Simulation summary

[vdW-DF3-opt2] empressite (AgTe): calculated least direct gap = 0.38 eV [experiment: band gap 0.73 eV (orthorhombic)]
[optB88-vdW] szomolnokite (FeSO4·H2O): volume = 10.2 Å³ per atom [experiment: volume 10.12 Å³/atom (298 K, diffraction)]
[LDA] Heusler SnMnPd2: net magnetic moment = 1.00 μB per atom [experiment: saturation moment per atom 1.058 μB (saturation magnetisation)]
[PBE+D3] α-Ti (space group P63/mmc): isotropic shear modulus = 49.5 GPa, isotropic Young's modulus = 131 GPa, isotropic Poisson's ratio = 0.320, elastic constant C11 = 190 GPa, elastic constant C12 = 88.7 GPa, elastic constant C13 = 82.3 GPa [experiment: shear modulus 45.6 GPa (α), Young's modulus 116 GPa (α, hcp, annealed), Poisson's ratio 0.34 (>99% pure), C11 162 GPa (hcp, single crystal), C12 92 GPa (α, hexagonal close-packed, single crystal, 298 K, adiabatic), C13 69 GPa (α, hexagonal close-packed, single crystal, 298 K, adiabatic)]
[vdW-DF-cx] PbVO5SeF (space group Pbca, No. 61): volume = 14.3 Å³ per atom [experiment: volume 14.46 Å³/atom (293 K, diffraction)]
[rev-vdW-DF2] Ti5Ge3 (space group P63/mcm, No. 193): net magnetic moment = 0.00 μB per atom
[PBE+D3] SnVFe2 (space group Fm-3m, No. 225): formation energy = -0.09 eV per atom
[revTPSS] FePS3 (space group C2/m, No. 12) (remark: it relaxed far from the starting structure): spin moment of Fe = 3.31 μB [experiment: ordered moment 4.52 μB (monoclinic layered, single crystal, for Fe, 2 K, single-crystal neutron diffraction)]
[PBE0] phenacite (Be2SiO4): static dielectric constant = 5.9 [experiment: static permittivity 6.22]
[revPBE+D3] Al2FeO4 (space group Fd-3m, No. 227) (remark: D3 may have made this false): volume = 9.7 Å³ per atom [experiment: volume 9.69 Å³/atom (diffraction)]
[r²SCAN0] In4Te3 (space group Pnnm, No. 58): formation energy = -0.47 eV per atom [experiment: formation enthalpy -235.5 kJ/mol, or -0.3487 eV/atom (powder, 298.15 K, bomb calorimetry of the reaction with Te to InTe)]
[r²SCAN+D3] α-FeLiPO4 (remark: D3 may have made this false): volume = 10.3 Å³ per atom [experiment: volume 10.40 Å³/atom (293 K, diffraction)]
[r²SCANh] zircon-type HoPO4 (remark: the highest polar mode's): TO phonon at Γ = 1079 cm⁻¹
[r²SCAN+D3] L12 Rh3Sc: volume = 14.6 Å³ per atom [experiment: volume 14.83 Å³/atom (diffraction)]
[rVV10] CaSnO3 (space group Pnma): bulk modulus = 144 GPa [experiment: bulk modulus 163 GPa]
[GGA-PBEsol] Ga3CuK2Se6 (space group C2/c, No. 15): volume = 25.9 Å³ per atom [experiment: volume 26.18 Å³/atom (293 K, diffraction)]
[HSE06+D3] 2H-SnS2 (space group P-3m1, No. 164) (remark: without LO-TO splitting): highest zone-center phonon frequency = 355 cm⁻¹ [experiment: highest zone-centre phonon 339 cm⁻¹ (single crystal, room-temperature far-infrared reflectivity)]
[HSEsol] Cr (space group Im-3m, No. 229): elastic constant C33 = 274 GPa, elastic constant C44 = 113 GPa, elastic constant C66 = 113 GPa [experiment: C44 100.8 GPa (single crystal, 300 K)]
[HSE06+D3] BaZnF4 (space group Cmc21): electronic permittivity = 2.32
[HSE06+D3] skutterudite Ru4PrP12: volume = 14.7 Å³ per atom
[vdW-DF2] C15 Fe2Y (space group Fd-3m, No. 227): volume = 17.0 Å³ per atom
[r²SCAN+rVV10] fluorite ThO2: elastic constant C33 = 376 GPa, elastic constant C44 = 78.7 GPa, elastic constant C66 = 78.7 GPa [experiment: C44 79.48 GPa (fluorite, single crystal, 300 K, time-domain Brillouin scattering)]
[r²SCANh] Re2C (space group P63/mmc): elastic constant C33 = 1044 GPa, elastic constant C44 = 281 GPa, elastic constant C66 = 280 GPa
[GGA-PBEsol] IrZr (space group Pm-3m, No. 221): formation energy = -0.77 eV per atom
[GGA-PBE] L21 VRu2Ge: volume = 13.7 Å³ per atom
[HSE06+D3] L12 Pd3La: volume = 17.4 Å³ per atom [experiment: volume 18.89 Å³/atom (diffraction)]
[vdW-DF-cx] In3La (space group Pm-3m, No. 221): longitudinal speed of sound = 3.60 km/s, transverse speed of sound = 2.02 km/s, Debye temperature = 225 K [experiment: Debye temperature 168.5 K (calorimetric, from lattice specific heat above 20 K)]
[revPBE] alpha′-V2NaO5: spin moment of V = 0.33 μB
[PBE+D3] A15 V3Si: bulk modulus = 214 GPa [experiment: bulk modulus 176.37 GPa (298 K, adiabatic)]
[PBE0] åkermanite (MgCa2Si2O7): electronic permittivity = 2.65
[r²SCANh] green phase CuYb2BaO5: net magnetic moment = 0.11 μB per atom
[HSE06+D3] K3GdF6 (space group P21/c): formation energy = -3.47 eV per atom